Computed values

hexagonal ReB2 (space group P63/mmc) was studied in B3LYP, where its orientation-averaged shear modulus G equals 276 GPa, its polycrystalline elastic modulus E equals 652 GPa, its isotropic Poisson's ratio equals 0.181, its elastic stiffness constant C11 equals 653 GPa, its elastic stiffness constant C12 equals 154 GPa and its elastic stiffness constant C13 equals 117 GPa. When it is measured, the shear modulus is 273 GPa (hexagonal ReB2 type, 295 K, resonant ultrasound spectroscopy), the Young's modulus is 661 GPa (hexagonal ReB2 type, 295 K, resonant ultrasound spectroscopy), the Poisson's ratio is 0.21 (hexagonal ReB2 type, 295 K, resonant ultrasound spectroscopy), the C11 is 674 GPa (hexagonal ReB2 type, 295 K, resonant ultrasound spectroscopy), the C12 is 192 GPa (hexagonal ReB2 type, 295 K, resonant ultrasound spectroscopy) and the C13 is 185 GPa (295 K, resonant ultrasound spectroscopy). tetragonal WSi2 (space group I4/mmm) was studied in PBE0, where its orientation-averaged shear modulus G equals 219 GPa, its polycrystalline elastic modulus E equals 506 GPa, its isotropic Poisson's ratio equals 0.156, its elastic stiffness constant C11 equals 478 GPa, its elastic stiffness constant C12 equals 125 GPa and its elastic stiffness constant C13 equals 99.9 GPa. In the lab, it shows a shear modulus of 204 GPa, a Young's modulus of 467.9 GPa, a Poisson's ratio of 0.14, a C11 of 442.8 GPa, a C12 of 121.7 GPa and a C13 of 81 GPa. orthorhombic CrOCl (chromium(III) oxychloride) (space group Pmmn, no. 59) was studied in PBE+D3, where its orientation-averaged shear modulus G equals 28.0 GPa, its polycrystalline elastic modulus E equals 68.4 GPa, its isotropic Poisson's ratio equals 0.221, its elastic stiffness constant C11 equals 144 GPa, its elastic stiffness constant C12 equals 25.9 GPa and its elastic stiffness constant C13 equals 12.4 GPa. γ-copper(I) chloride was studied in SCAN, where its orientation-averaged shear modulus G equals 10.1 GPa, its polycrystalline elastic modulus E equals 28.5 GPa, its isotropic Poisson's ratio equals 0.414, its elastic stiffness constant C11 equals 63.1 GPa, its elastic stiffness constant C12 equals 51.3 GPa and its elastic stiffness constant C13 equals 51.3 GPa. When it is measured, the shear modulus is 8.9 GPa, the Young's modulus is 24.8 GPa, the Poisson's ratio is 0.396 (zincblende, Hill average from single-crystal stiffnesses, ultrasonic pulse), the C11 is 45.4 GPa (cubic, single crystal, 298 K) and the C12 is 36.2 GPa (sphalerite, 300 K).